| Crystal | Space group | Case | experiment | Theory | Mean atomic volume [Å3/atom] |
|---|---|---|---|---|---|
| Ag2HgI4 | I-4 | -1.2% biaxial strain in the (001) plane | unstrained Ag2HgI4 (I-4): volume 36.01 Å³/atom (diffraction) | DFT-PBE | 40 |
| Pb1 S2 Sn1 | R3m, no. 160 | - | - | DFT (LDA) | 30 |
| Sr2CrN3 | P-1 | at 3 GPa | Sr2CrN3 (P-1) at ambient pressure: volume 15.60 Å³/atom (173 K, diffraction) | DFT-r2SCAN | 15 |
| indium mononitride | - | (101̄0) biaxial strain, ε = +1% | unstrained InN (P63mc): volume 15.39 Å³/atom (diffraction) | DFT-PBEsol | 16 |
| platinum | - | 8 GPa | Pt (Fm-3m) at ambient pressure: volume 15.09 Å³/atom (diffraction) | GFN1-xTB (tight binding) | 17 |
| 4H-gold | P6₃/mmc, no. 194 | uniaxial [0001] strain of +1.5% | unstrained Au (Fm-3m): volume 16.96 Å³/atom (diffraction) | RPBE | 19 |
| Cd1 O2 Sn1 | P4mm, no. 99 | - | - | rev-vdW-DF2 | 17 |
| wurtzite magnesium telluride | - | (0001) biaxial strain, ε = -3% | unstrained MgTe (P63mc): volume 33.00 Å³/atom (diffraction) | MACE-MPA-0+D3(BJ) (machine-learned potential) | 32 |
| Ga1 O3 Sc1 | R3c, no. 161 | uniaxial [0001] strain of -1% | - | PET-OMat-S (machine-learned potential) | 11 |
| divanadium trioxide | R3̄m, no. 166 | (0001) biaxial strain, ε = -1.6% | unstrained V2O3 (R-3c): volume 9.86 Å³/atom (diffraction) | DFT-PBEsol | 18 |
| wurtzite SiGe | P6₃mc, no. 186 | uniaxial [0001] strain of -3.6% | - | DFT-PBEsol | 21 |
| Mo1 Te6 W2 | P3m1, no. 156 | - | - | rVV10 | 27 |